Simulation summary

Task: estimate the PET-OMAD-S+D3(BJ) (machine-learned potential) result for Cs₂SnCl₂I₂ in I4/mmm, no. 139.
Answer: V/N 39 Å³/atom

Q: What does DFT (r2SCAN) give for Li3Hg2In3Te8 in P-4?
A: The V/N is 34 Å³/atom.

Q: What does SevenNet-l3i5 (machine-learned potential) give for NiCoGe₄ in Cmmm, no. 65 (remark: doubtful: it relaxed to a cell whose proportions differ from the given one's by over 8%)?
A: The V/N is 17 Å³/atom.

Task: estimate the r²SCAN+SOC result for LiCu₂BiS₄ in I4̄2m, no. 121 (-1.5% biaxial strain in the (001) plane).
Answer: V/N 21 Å³/atom

Task: estimate the hybrid DFT (HSE06) result for Cu₂SnTe₃ in Imm2, no. 44 (+1.6% biaxial strain in the (001) plane).
Answer: V/N 29 Å³/atom

Task: estimate the hybrid DFT (HSE06) result for CdSn2Se2Te in P3m1.
Answer: V/N 28 Å³/atom

Q: What does SevenNet-0 (machine-learned potential) give for SrRh₂Ge₂ in I4/mmm, no. 139?
A: The V/N is 20 Å³/atom.

Task: estimate the BEEF-vdW result for Ta2CrRu in P4/mmm.
Answer: V/N 15 Å³/atom

Q: What does DFT (r2SCAN) give for Ca₂RhPdZn in Cm, no. 8?
A: The V/N is 21 Å³/atom.

Task: estimate the DFT (LDA) result for magnesium zirconate (MgZrO₃) in R3̄c, no. 167.
Answer: V/N 12 Å³/atom

Q: What does DFT (PBEsol) give for CaCu₂Al₃ in P6/mmm, no. 191?
A: The V/N is 17 Å³/atom.

Task: estimate the DFT (PBEsol) result for magnesium sulfide (MgS) in F4̄3m, no. 216.
Answer: V/N 23 Å³/atom
Experiment gives MgS (Fm-3m) a volume of 17.61 Å³/atom (diffraction).

Task: estimate the WC result for Cs₂CaH₄ in I4/mmm, no. 139.
Answer: V/N 22 Å³/atom

Task: estimate the r²SCAN+SOC result for PdIn in R-3m.
Answer: V/N 18 Å³/atom

Task: estimate the MACE-MPA-0+D3(BJ) (machine-learned potential) result for CaIrO3-type magnesium metagermanate.
Answer: V/N 9 Å³/atom
Measurements on MgGeO3 (C2/c) find a volume of 10.88 Å³/atom (293 K, diffraction).

Task: estimate the DFT (PBEsol) result for double perovskite cesium silver antimony bromide.
Answer: V/N 34 Å³/atom

Q: What does r²SCAN+SOC give for YIrP in P6̄2m, no. 189?
A: The V/N is 17 Å³/atom.

Task: estimate the rVV10 result for ordered AuSeBr₀.₇₅Cl₀.₂₅ in P1, no. 1.
Answer: V/N 28 Å³/atom

Q: What does optB86b-vdW give for ordered WSe₁.₂₅Te₀.₇₅ in P3m1, no. 156?
A: The V/N is 22 Å³/atom.

Task: estimate the DFT (PBEsol) result for ordered LaZnGe₀.₅Sn₀.₅ in P6̄m2, no. 187.
Answer: V/N 24 Å³/atom

Task: estimate the DFT (PBEsol) result for ordered Mg₀.₄Zn₀.₆Se₀.₈Te₀.₂ in R3m, no. 160 (-1.2% uniaxial strain along [1-100]).
Answer: V/N 25 Å³/atom

Q: What does PET-OMat-S (machine-learned potential) give for Cs₂TeBr₄I₂ in I4/mmm, no. 139?
A: The V/N is 44 Å³/atom.

Task: estimate the optPBE-vdW result for BaLaS₂F in P4/nmm, no. 129.
Answer: V/N 26 Å³/atom

Q: What does MS1 give for magnesium boron nitride (Mg₃BN₃) in P4/mmm, no. 123?
A: The V/N is 11 Å³/atom.
Measurements on Mg3BN3 (P63/mmc) find a volume of 12.46 Å³/atom (diffraction).